DFT results

4H-ZnS, +1% biaxial strain in the (11-20) plane by PBEsol -> mean atomic volume 19.5 Å^3/atom; vs experiment: unstrained ZnS (4-layer polytype, P63mc): volume 19.81 Å³/atom (diffraction)